DFT results

crystal & symmetry & experimental value & method & remark & result \\
\hline
Li2Ba3Zr(PO4)4 & P-1 & - & DFT-HSE06 & with a line 87% as strong at 1096 cm⁻¹ & strongest IR-active phonon frequency from the HSE06 hybrid functional 968 cm-1 \\
Zn2Ni3O8 & C2/m & - & DFT-HSE06 & with a line 99% as strong at 619 cm⁻¹ & strongest IR-active phonon frequency from the HSE06 hybrid functional 584 cm-1 \\
MnMoO4 & I4_1/a & MnMoO4 (C2/m): highest zone-centre phonon = 944 cm⁻¹ (powder, Raman spectroscopy) & DFT-HSE06 & - & strongest IR-active phonon frequency from the HSE06 hybrid functional 770 cm-1; IR intensity of the strongest mode (HSE06) 2733 km/mol per formula unit; HSE06 total integrated infrared absorption intensity per unit volume 78.80 km/mol per Å³; HSE06 IR intensity ratio I_max/ΣI 50 %; highest zone-centre vibrational wavenumber from HSE06, excluding the LO shift 899 cm-1 \\
SrZnBiH & P4/nmm & - & DFT-HSE06 & with a line 83% as strong at 719 cm⁻¹ & strongest IR-active phonon frequency from the HSE06 hybrid functional 756 cm-1 \\
BiSiTe3 & R-3 & - & HSE06+D3 & with a line 98% as strong at 362 cm⁻¹ & strongest IR-active phonon frequency from the HSE06 hybrid functional 86 cm-1 \\
pyrite-type MgSe2 & Pa-3 & - & DFT-HSE06 & with a line 86% as strong at 246 cm⁻¹ & strongest IR-active phonon frequency from the HSE06 hybrid functional 233 cm-1 \\